Formula; Space group; experiment; Method; Atomic volume [Å³/atom]
ZrTiMo; Imma; -; r²SCAN; 18.5
AlRhO4; I4_1md, #109; -; r²SCAN; 9.7
Ca6Cu16N; Im-3m; -; r²SCAN; 15.5
C4H4O4; P21/c; volume = 9.78 Å³/atom (180 K, diffraction); r²SCAN+rVV10; 9.0
ScCo4Zn8; I4/mmm, #139; -; r²SCAN; 13.6
Ni2PtSi4; R-3m, #166; -; r²SCAN; 13.6
Sr3Ca; P4/mmm, #123; -; r²SCAN; 53.2
carbon; R-3m, #166; C (Fd-3m): volume = 5.67 Å³/atom (293 K, diffraction); r²SCAN+rVV10; 9.0
Ti3Cu4Ga4; Immm, #71; -; r²SCAN; 14.2
Y2CuFeO6; P2_1/c, #14; -; r²SCAN+U; 11.0
LiUCl4; I4_1/a, #88; -; r²SCAN+U; 24.5
CaLaMgZn; F-43m, #216; -; r²SCAN; 28.2
Y3Ir2; P-3m1, #164; -; r²SCAN; 23.5
Pd5GaTe; P4/mmm, #123; -; r²SCAN; 16.8
Pt9AuSn2; P4/mmm; -; r²SCAN; 16.1
YScNi2Zn; Imm2, #44; -; r²SCAN; 17.0
Gd2Ta2O7Cl2; C2/m, #12; -; r²SCAN; 14.3
Hf2Rh2SbAs; Pm, #6; -; r²SCAN; 19.5
BiCu5S4; Pmmn, #59; -; r²SCAN; 18.5
Co2VGe; P6_3/mmc, #194; -; r²SCAN; 12.2
BaZrS3; Pm-3m; -; r²SCAN+rVV10; 25.2
Sc3ZrCu2; P4/mmm, #123; -; r²SCAN; 19.2
CsCuMgF6; Imma, #74; -; r²SCAN; 14.7
TaCo5; Cmmm; -; r²SCAN; 11.7
Cs3CuHg2F9; C2/m, #12; -; r²SCAN+U; 17.7
Fr2MgZn3F12; R-3m, #166; -; r²SCAN; 15.3
NaMg2AlTe4; Pmn2_1, #31; -; r²SCAN+rVV10; 33.8
Al2AmCmO6; Imm2, #44; -; r²SCAN; 10.6
MgPtAg; C2/m, #12; -; r²SCAN; 16.3
Zr3Co2PdAl3; P-62m, #189; -; r²SCAN; 16.5
Ba2AlTiTe5; Cmc2_1, #36; -; r²SCAN+rVV10; 33.6
Hf3Co2Ir; P4/mmm, #123; -; r²SCAN; 16.5